C4H5O4NS (P-1): theory against experiment

Volume. Calculations give 10.06 Å³/atom with HSE06+D3, 9.677 Å³/atom with r2SCAN+rVV10, 9.832 Å³/atom with r2SCAN+D3(BJ), 10.3 Å³/atom with PET-OMat-S+D3(BJ) (machine-learned potential), 10.19 Å³/atom with HSE06+D3(BJ), 10.72 Å³/atom with MACE-MPA-0+D3(BJ) (machine-learned potential), 9.912 Å³/atom with PET-MAD-S 1.6+D3(BJ) (machine-learned potential), 9.15 Å³/atom with LDA and 9.922 Å³/atom with rVV10. Measurements give 10.29 Å³/atom (150 K, diffraction).